First-principles data

* Bi4GeTe7 (P-3m1, no. 164), biaxially strained by -2% in the (0001) plane: r2SCAN+rVV10 (remark: without LO-TO splitting) maximum zone-center phonon frequency (no LO-TO splitting) 159 cm^-1
* ordered Mg0.2Hg0.4Zn0.4Se (I-4m2, no. 119): DFT (PBEsol) theoretical bandgap energy 0.4 eV
* ordered NaIn0.5Al0.5Se2 (I-4, no. 82): G0W0+BSE refractive index at λ = 589 nm from the Bethe–Salpeter equation 2.361
* ClGdTe (P4/nmm, no. 129): SevenNet-l3i5 (machine-learned potential) (remark: without LO-TO splitting) maximum zone-center phonon frequency (no LO-TO splitting) 225 cm^-1
* calcium metavanadate (CaV2O6) (C2/m, no. 12): DFT (PBEsol) (remark: without LO-TO splitting) maximum zone-center phonon frequency (no LO-TO splitting) 998 cm^-1; vs measured: highest zone-centre phonon = 958 cm⁻¹ (powder, Raman spectroscopy)
* calcium magnesium oxide (CaMgO2) (Pmmn, no. 59): DFT-LDA average ε_∞ 3.654, static refractive index n(0) averaged over directions 1.911
* CrMo2O6V (R3, no. 146), at 4 gigapascals: DFT (PBEsol) volume per atom 9 A^3/atom
* AgGaS3Zn (Cm, no. 8): sX-LDA theoretical bandgap energy 1.6 eV
* ordered Zn2AsI0.5Br0.5 (I-4, no. 82), biaxially strained by -1.6% in the (100) plane: DD-r2SCANH theoretical bandgap energy 2.6 eV
* Hf3O8Pb (Immm, no. 71), biaxially strained by -2% in the (001) plane: r2SCAN meta-GGA (remark: without LO-TO splitting) maximum zone-center phonon frequency (no LO-TO splitting) 813 cm^-1
* CdMoN2 (P63mc, no. 186): HSE06 hybrid DFT enthalpy of formation 0.0 eV atom⁻¹
* CuPt (P4/mmm): DFT (PBEsol) lowest Γ-point phonon frequency excluding acoustic modes (imaginary reported as negative) 172.1 cm^-1